First-principles data

Within r2SCAN+SOC, NbAu<sub>2</sub>(11-20) (space group P6/mmm, hexagonal) (thickness t = 9.2 Å) is found to have a theoretical E<sub>gap</sub> of 0.00 eV.
NbWSi<sub>2</sub>C<sub>4</sub>(11-20) (space group P3m1, trigonal) (thickness t = 4.7 Å) was studied in DFT-HSE06, where its theoretical E<sub>gap</sub> equals 0.00 eV.
RuRh<sub>3</sub>Co<sub>2</sub>(11-20) (space group P3m1, trigonal) (thickness t = 5.3 Å) was studied in DFT-r2SCAN, where its theoretical E<sub>gap</sub> equals 0.00 eV.
TaRu<sub>2</sub> (space group I4<sub>1</sub>/amd, tetragonal) was studied in DFT-PBEsol, where its theoretical E<sub>gap</sub> equals 0.00 eV.
Ta<sub>3</sub>Nb<sub>5</sub> (space group Im-3m, cubic) was studied in HSE12+SOC, where its theoretical E<sub>gap</sub> equals 0.00 eV.
CaBi<sub>2</sub>O<sub>4</sub>(010) (space group Fdd2, orthorhombic) (thickness t = 8.9 Å) was studied in DFT-HSE06, where its theoretical E<sub>gap</sub> equals 3.29 eV.
Within vdW-DF3-opt2, Zn<sub>4</sub>SSe<sub>2</sub>Te(11-20) (space group R3m, rhombohedral) (thickness t = 8.0 Å) is found to have a theoretical E<sub>gap</sub> of 1.66 eV.
Within DFT-HSE06, CaPtAs(110) (space group Pmc2<sub>1</sub>, orthorhombic) (thickness t = 3.9 Å) is found to have a theoretical E<sub>gap</sub> of 0.86 eV. Experiment gives bulk CaPtAs (I41md) a band gap of 0 eV (a metal, no gap).
Within DFT-HSE06, SrCaTe<sub>4</sub>(100) (space group P4/nbm, tetragonal) (thickness t = 13.7 Å) is found to have a theoretical E<sub>gap</sub> of 1.45 eV.
A slab model of the (110) surface of Mg<sub>2</sub>YAg (approximately 7 Å thick, with Hg on the outermost Mg sites) was studied in DFT-HSE06, where its theoretical E<sub>gap</sub> equals 0.00 eV.
Within DFT-HSE06, HgSbP(11-20) (space group P3m1, trigonal) (thickness t = 5.8 Å) is found to have a theoretical E<sub>gap</sub> of 1.03 eV.
Within DFT-r2SCAN, SnGeS3 (space group P21/c) is found to have a theoretical E<sub>gap</sub> of 1.66 eV. Experimentally, SnGeS3 (P21/c) has a band gap of 2.23 eV.